## LiIrSn₄ (space group I4/mcm)
r2SCAN results
volume: 20.8 Å³/atom
observed: volume = 20.21 Å³/atom (diffraction)

## V2CoPt9 (space group P4/mmm)
r2SCAN results
volume: 14.7 Å³/atom

## Li₂UF₆ (space group P3̄1m)
r2SCAN+U results
volume: 12.1 Å³/atom

## Na₂PbAt₄ (space group Cmmm)
r2SCAN+rVV10 results
volume: 40.0 Å³/atom

## CrCoIr2 (space group Pmmn)
r2SCAN results
volume: 13.0 Å³/atom

## PrBO₃ (space group Pnma)
r2SCAN results
volume: 12.0 Å³/atom

## CuCr₄RhSe₈ (space group F4̄3m)
r2SCAN results
volume: 20.2 Å³/atom

## Fe₂TiO₄ (space group C2/c)
r2SCAN+U results
volume: 11.2 Å³/atom
observed: Fe2TiO4 (Fd-3m): volume = 11.14 Å³/atom (diffraction)

## CsRhUSe₃ (space group Cmcm)
r2SCAN+rVV10 results
volume: 27.5 Å³/atom

## CaErO(BO₃) (space group Pnma)
r2SCAN results
volume: 12.5 Å³/atom

## DyAl3Cl12 (space group P3112)
r2SCAN+rVV10 results
volume: 29.5 Å³/atom
observed: volume = 31.05 Å³/atom (diffraction)

## Sc₃Zr₂ (space group C2/c)
r2SCAN results
volume: 24.0 Å³/atom